Within HSE06 with spin-orbit coupling where it matters, averaged at 300 K, over all directions, MgZnTe2 [I-42d] is found to have a mean hole mass in HSE06 of 0.64 mₑ.
Within DFT-PBEsol, monoclinic Rb1 S32 Sc13 Ti6 [P2/m] is found to have a computed band gap of 0.74 eV.
a monoclinic Cl12 La2 Zn3(10-2) slab [C2/c] was studied in r2SCAN+rVV10, where its surface energy equals 0.34 J/m².
Within DFT (r2SCAN), Al3TiN4 [Pmn21] is found to have a largest atomic moment of 0.62 μB, a magnetisation of 0.00 T and a lead of parallel spins over the best other order of -7 meV per magnetic atom.
Within NEVPT2, trigonal Mg1 O6 Ta2 [P321] is found to have an energy of Ni²⁺'s ³T2 band of 1.11 eV, an energy of Ni²⁺'s ³T1(F) band of 1.88 eV and an energy of Ni²⁺'s ³T1(P) band of 3.46 eV.
monoclinic In5 Li1 Rh6 [P2/m] was studied in DFT (r2SCAN), where its density equals 10.39 g/cm³, its energy above competing phases equals -6 meV/atom, its cohesive energy equals 4.35 eV/atom and its states at Fermi level equals 0.23 per eV per atom.
Within hybrid DFT (HSE06), tetragonal Al3 Mg1 N5 Sn1 [I-4] is found to have a computed least direct gap of 3.41 eV.
Within DFT-PBEsol, a hexagonal C1 K1 La1 O4(21-30) slab [P-6m2] is found to have a surface energy of 0.51 J/m².
a monoclinic Ga1 Gd4 Te3(10-1) slab [P2/c] was studied in DFT (r2SCAN) (remark: on (10−1), N next to Gd, H to Ga and Gd), where its barrier to splitting adsorbed NH3 in r2SCAN equals 0.96 eV, its transition-state energy for splitting NH3 in r2SCAN equals -0.07 eV and its energy of NH3's fragments side by side in r2SCAN equals -1.05 eV.
brannerite-type ZnV2O6 [C2/m] was studied in hybrid DFT (HSE06), where its computed least direct gap equals 3.82 eV. When it is measured, the smallest direct gap is 2.6 eV (powder, diffuse reflectance).
triclinic Co1 Li3 O8 Sn2 [P-1] was studied in DFT (r2SCAN), where its shear modulus equals 52 GPa and its Young's modulus equals 131 GPa.
AgV2F7 [P-1] was studied in DFT (r2SCAN), where its shear modulus equals 27 GPa and its Young's modulus equals 70 GPa.
Within r2SCAN+rVV10, the (001) surface of Cd14TiTe16 [P-421m] is found to have a surface energy of 0.32 J/m².
Within DFT (r2SCAN), hexagonal As2 Cd1 Mg2 [P63mc] (ISPIN = 1) is found to have a volume of 24.4 Å³ per atom.
monoclinic Al1 F5 Pd1 [C2/c] was studied in DFT (r2SCAN), where its shear modulus equals 38 GPa and its Young's modulus equals 96 GPa.
Within DFT (r2SCAN), Co5Al3 [Cmmm] is found to have a root-mean-square Fermi velocity of 6.79 10⁵ m/s, a plasma frequency along a of 4.68 eV, a plasma frequency along b of 4.34 eV and a plasma frequency along c of 4.97 eV.
Within r2SCAN+U+rVV10, Cs2W2O7 [P21/c] is found to have a formation energy of -2.32 eV per atom.
Within r2SCAN+rVV10, triclinic As11 Bi5 O23 [P1] is found to have a volume of 15.5 Å³ per atom.
a rhombohedral La2 Ni2 S1(01-18) slab [R-3m] (ISPIN = 1) was studied in DFT-PBEsol, where its surface energy equals 1.02 J/m².
Within hybrid DFT (HSE06), monoclinic Ag1 Al1 P2 S6 [C2] is found to have a computed band gap of 2.82 eV.
orthorhombic Ag1 La1 O3 [Pbcm] was studied in DFT (r2SCAN), where its shear modulus equals 49 GPa and its Young's modulus equals 129 GPa.
Within r2SCAN+rVV10, against HSE06's band edges, the H_i defect in orthorhombic Se5 Te1 W3 [Cmc21] is found to have a defect's donor level, below the conduction-band bottom of 0.22 eV, a defect's deepest level, from the nearer band edge of 0.22 eV and a formation energy of interstitial H⁺ at the valence-band top of 0.80 eV.
Br on S's site in LuAcS3 [Pnma] was studied in a hydrogen-like model (on r2SCAN+rVV10's band mass) (remark: a hydrogen-like estimate), where its Br's donor level below the conduction-band bottom, by HSE06 equals 0.04 eV and its defect's deepest level by HSE06, from the nearer band edge equals 0.04 eV.
rhombohedral Cd1 Se3 Te1 Zn3 [R3m] was studied in r2SCAN+rVV10, where its volume equals 25.2 Å³ per atom.